Computed values

1. SrBi2TiO6 in R32: GGA-PBEsol electron effective mass 0.84 m0
2. L12 Fe3Ge, -1% uniaxial strain along [110]: GGA-PBEsol net magnetic moment μ 1.6 μB per atom [experiment: unstrained Fe3Ge (Pm-3m): net moment = 1.65 μB/atom (by magnetisation measurements)]
3. GaSBr in Pmmn, -1.2% uniaxial strain along [010]: DFT-LDA strain energy per atom 0.683 meV/atom, applied uniaxial stress (σ > 0 for tension) -0.856 GPa
4. diamond-cubic Ge in Fd-3m: SevenNet-l3i5 (machine-learned potential) volume per atom 24 Å3/atom [experiment: volume = 22.64 Å³/atom (298 K, diffraction)]
5. PbGeSi2O8 in P3: GGA-PBE electron effective mass 0.85 m0
6. lithium iron(III) oxide in R-3m: GGA-PBEsol mean density of states in a window of roughly ±0.2 eV centred on EF 0.771 states/eV per atom, Fermi-surface average of vF 0.518 10⁵ m/s, spin polarization ratio near the Fermi energy -100 %, maximum atom-resolved spin moment 0.871 μ_B [experiment: LiFeO2 (tetragonal, I41/amd): ordered moment = 4.5 μB (for Fe, 77 K)]
7. CdZnSeTe in R3m, -1.2% biaxial strain in the (10-10) plane: Stillinger-Weber (force field) (remark: without LO-TO splitting) top zone-centre optical mode 301 cm-1
8. fcc nickel, spins alternating (001) planes: DFT-LDA (remark: doubtful: it includes the strain energy of another functional's geometry) E − E(FM start) 41.24 meV per Ni atom
9. Sc3InGaN5 in I4mm: GGA-PBEsol (remark: doubtful) hole effective mass (harmonic mean over directions) 0.319 m0
10. TaW4CN4 in P-6m2: PET-OMAD-S (machine-learned potential) minimum optical phonon frequency ω_min at the Γ point (imaginary modes negative) 59.19 cm-1
11. beta-tin monoselenide: rev-vdW-DF2 K0 36 GPa [experiment: SnSe (alpha-SnSe, GeS type, orthorhombic Pnma): bulk modulus = 31.1 GPa (synchrotron powder XRD in DAC)]
12. molybdenum(VI) oxide in Pm-3m: GGA-PBEsol longitudinal sound speed in the polycrystalline material 9.293 km s⁻¹, shear sound speed (polycrystalline) 5.149 km s⁻¹, Debye characteristic temperature from elastic data 715.2 K [experiment: MoO3 (Pnma): Debye temperature = 340 K (calorimetric, specific heat)]
13. half-Heusler lithium zinc phosphide: HSE06@PBE calculated smallest valence-to-conduction band gap at the same k-point 2.671 eV
14. AlTiCN in P4/mmm: DFT-LDA calculated VBM–CBM gap 0.0 eV
15. A15 Nb3Si in Pm-3n: GGA-PBE longitudinal sound speed in the polycrystalline material 6.168 km s⁻¹, shear sound speed (polycrystalline) 3.267 km s⁻¹, Debye characteristic temperature from elastic data 425.3 K [experiment: Debye temperature = 310 K (A15)]
16. W3Mo3Co7 in R3m, +3% uniaxial strain along [0001], other dimensions held: GGA-PBEsol mean density of states in a window of roughly ±0.4 eV centred on EF 1.199 states/eV per atom, spin polarization ratio near the Fermi energy -5.28 %, maximum atom-resolved spin moment 0.955 μ_B, strain energy per atom 18.25 meV/atom, applied uniaxial stress (σ > 0 for tension) 15.37 GPa
17. Sn4S3Se, free-standing 2D crystal: HSE calculated VBM–CBM gap 1.4 eV
18. PbSi4C5 in R3m, +1% uniaxial strain along [0001], other dimensions held: GGA-PBE strain energy per atom 1.550 meV/atom, applied uniaxial stress (σ > 0 for tension) 4.226 GPa
19. TaNbN2 in Imm2: GGA-PBEsol (remark: without LO-TO splitting) top zone-centre optical mode 595 cm-1
20. GeC, sheet, -0.8% uniaxial strain along a shortest lattice vector: PBE+D3 (remark: without LO-TO splitting) top zone-centre optical mode 835 cm-1
21. BaPbHf2O6 in P4/mmm: r²SCAN (remark: doubtful: it includes the strain energy of another functional's geometry) E_form -3.3 eV per atom
22. C15 CaPt2 in Fd-3m, at 1.5 GPa: LDA (VWN) mean density of states in a window of roughly ±0.2 eV centred on EF 0.710 states/eV per atom
23. RbLiH2 in P4/mmm: PET-OMAD-S (machine-learned potential) E_form 0.0 eV per atom
24. 3C-silicon carbide, -3% biaxial strain in the (110) plane: PBEsol+D3(BJ) volume per atom 10 Å3/atom [experiment: unstrained SiC (F-43m): volume = 10.35 Å³/atom (diffraction)]